As1 Hg2 I2 in P-1 by r2SCAN+D3(BJ) -> volume per atom 33.8 Å^3/atom
CaAgSbO4 in I-4 by hybrid DFT (HSE06) -> theoretical lowest direct band-gap energy E_dir 3.012 eV, hole eff. mass (directional harmonic avg.) 6.197 m_0
Be2 Cd1 S2 Se1 in C222 by DFT (r2SCAN) -> static dielectric constant κ 16.6
Cr7 Ge1 in Pm-3, +1% biaxial strain in the (001) plane, other dimensions held by DFT (PBEsol) -> density of electronic states g(E) within roughly 0.2 eV on either side of the Fermi level 0.925 states/eV per atom, E_strain 4.490 meV atom⁻¹, average of the two in-plane principal stresses (tension taken as positive) 6.000 GPa
Ag2CdTiS2Te2 in Fmm2 by DFT (PBEsol) -> frequency of the lowest Γ-point optical mode (negative values denote imaginary frequencies) 29.93 1/cm
Ga4 In3 Sb7 in R3m by DFT (r2SCAN) -> E_f -0.21 eV per atom
InPS3 in Immm by DFT (LDA) -> E_f -0.33 eV per atom
Na4AuBr2Cl in P2/m by optB88-vdW -> m_e* 0.36 m_0
Co2 Gd1 Si2 in I4/mmm by PBEsol+SOC -> density of electronic states g(E) within roughly 0.4 eV on either side of the Fermi level 0.631 states/eV per atom, largest local spin magnetic moment μ_spin 6.780 μ_B, largest single-atom μ_orb (magnitude) 0.023 μ_B
Hf3TiN4 in P4/mmm by mBEEF -> density of electronic states g(E) within roughly 0.2 eV on either side of the Fermi level 0.344 states/eV per atom
beta-Ga₂O₃ by GW (G0W0@r2SCAN) -> theoretical E_gap 4.55 eV [measured: band gap = 5.0 eV (β)]
SrMgAl2Ge2 in P-3m1 by DFT (r2SCAN) -> basal-plane resistivity due to electron-phonon scattering at 300 K 14.33 μΩ cm, phonon-limited resistivity along the c axis at 300 K 83.81 μΩ cm, electron-phonon coupling strength λ 0.572, electron MFP at 300 K 8.588 nm
W4Rh in R-3m by r2SCAN+SOC -> density of electronic states g(E) within roughly 0.2 eV on either side of the Fermi level 1.127 states/eV per atom
In2AlBAs4 in Amm2, at 3 GPa by PET-OMAD-S (machine-learned potential) (remark: without LO-TO splitting) -> highest-frequency Γ mode without LO–TO splitting 557 1/cm
As2 La1 Ti1 in R-3m by rev-vdW-DF2 -> volume per atom 22.7 Å^3/atom
CaGa2Se2Te2 in Cccm by DFT (r2SCAN) (remark: without LO-TO splitting) -> highest-frequency Γ mode without LO–TO splitting 268 1/cm
Hf1 S3 Se1 Ta1 in P3m1 by MS2 -> density of electronic states g(E) within roughly 0.2 eV on either side of the Fermi level 0.403 states/eV per atom
O3 Se1 Sn1 Sr2 in Ama2 by hybrid DFT (HSE06) (remark: without LO-TO splitting) -> highest-frequency Γ mode without LO–TO splitting 669 1/cm
Ag1 O2 Pd1 in Pmmm by PET-OMAD-S (machine-learned potential) (remark: without LO-TO splitting) -> highest-frequency Γ mode without LO–TO splitting 530 1/cm
Al8Si in I4/mmm by DFT (r2SCAN) -> volume per atom 15.6 Å^3/atom
wurtzite ZnTe in P63mc, +1.5% biaxial strain in the (10-10) plane by bond-order (force field) -> volume per atom 27.8 Å^3/atom [measured: unstrained ZnTe (P63mc): volume = 27.59 Å³/atom (diffraction)]
V3 W5 in Im-3m, -1.5% biaxial strain in the (110) plane by PET-OMat-S (machine-learned potential) -> E_strain 7.502 meV atom⁻¹, average of the two in-plane principal stresses (tension taken as positive) -5.530 GPa
ordered Ba₂Si₀.₅Ge₀.₅O₄ in Pmn2₁, at 4 GPa by hybrid DFT (HSE06) -> maximum first-shell bond length around germanium 1.759 Å, (V − V_0)/V_0 -4.964 %
La1 Na1 Te2 in R-3m by rev-vdW-DF2 -> volume per atom 34.1 Å^3/atom
ordered ScTe₀.₅Se₀.₅ in P-6m2 by DFT (PBEsol) -> frequency of the lowest Γ-point optical mode (negative values denote imaginary frequencies) 136.0 1/cm, basal-plane resistivity due to electron-phonon scattering at 300 K 50.21 μΩ cm, phonon-limited resistivity along the c axis at 300 K 38.75 μΩ cm, electron-phonon coupling strength λ 0.315, electron MFP at 300 K 4.818 nm
Cl6 Rb1 Re1 in R-3 by DFT (PBEsol) -> E_f -1.04 eV per atom
15R-SiC, +1.6% biaxial strain in the (11-20) plane, other dimensions held by Tersoff (force field) (remark: without LO-TO splitting) -> highest-frequency Γ mode without LO–TO splitting 969 1/cm [measured: unstrained SiC (15R, R3m): highest zone-centre phonon = 965 cm⁻¹ (Raman)]
ZnTl2SiP4 in I-42m by DFT (PBEsol) -> volume per atom 22.5 Å^3/atom
Au1 O4 Sb1 in C2/c by DFT (r2SCAN) (remark: without LO-TO splitting) -> highest-frequency Γ mode without LO–TO splitting 706 1/cm
ordered In₀.₂₅Al₀.₇₅N in P3m1, at 16 GPa by GW (G0W0@r2SCAN) -> theoretical E_gap 3.07 eV
Ba3 La1 in Fm-3m by DFT (PBEsol) -> single-crystal elastic constant C44 14.40 GPa, Poisson's ratio (Hill) 0.195, longitudinal sound speed in the polycrystalline material 2.377 km/s, transverse wave speed c_T in a polycrystalline solid 1.463 km/s, elastic-constant Debye temperature T_D 130.9 K
zinc-blende AlAs in F-43m, +2% biaxial strain in the (111) plane by DFT (PBEsol) (remark: without LO-TO splitting) -> highest-frequency Γ mode without LO–TO splitting 347 1/cm [measured: unstrained AlAs (zinc blende, F-43m): highest zone-centre phonon = 363 cm⁻¹ (Raman)]